Computed values

formula; space group; system; method; remark; result; observed
Pb2HgO2Br2; C2/m; -; HSE; -; theoretical E_g 2.99 eV; -
Cs4Sn3I12; Im-3m; -; r2SCAN+rVV10; -; magnetic moment 0.00 μB per atom; -
Li3LaBi2; P-3m1; -; r2SCAN+rVV10; -; bulk modulus 40 GPa; -
NaCu2O2; Pnma; -; r2SCAN+rVV10; the magnetic order is undecided; "largest local moment 0.61 μ_B; magnetization 0.00 T; lowest energy among non-FM spin configurations, referenced to FM -1 meV per magnetic atom"; ordered moment = 0.56 μB (orthorhombic, powder, for Cu, neutron diffraction)
Mg3(O2)4; R-3m; -; r2SCAN+rVV10; -; formation energy from the elements -1.44 eV per atom; -
Mn3GeC; Pm-3m; NM calculation; r²SCAN; -; atomic volume 10.5 Å^3/atom; Mn3GeC (I4/mcm): volume = 11.68 Å³/atom (diffraction)
Li6Mg2Mn3O8; C2; -; r²SCAN; -; magnetic moment 0.00 μB per atom; -
LaHf3TaO10; Cm; -; GGA-PBE; -; "ρ_calc 7.62 g/cm^3; decomposition energy ΔE_d (compound minus competing phases) 27 meV per atom; E_coh 7.53 eV per atom"; -
Fe4Mo2O13; P312; -; r²SCAN; the magnetic order is undecided; "largest local moment 3.69 μ_B; magnetization 0.09 T; lowest energy among non-FM spin configurations, referenced to FM -252 meV per magnetic atom"; -
CaNpIr3In; P-3m1; -; r²SCAN; -; "ρ_calc 13.92 g/cm^3; E_coh 5.56 eV per atom; N(E_F) 0.868 per eV per atom"; -
Sc2FeAlSi; C2/m; -; r²SCAN; -; atomic volume 17.6 Å^3/atom; -
Y3Tc5NiSi6; F222; -; PET-OMAD; -; isochoric thermal pressure coefficient γ_V (ML potential, 300 K) 3.52 MPa/K; -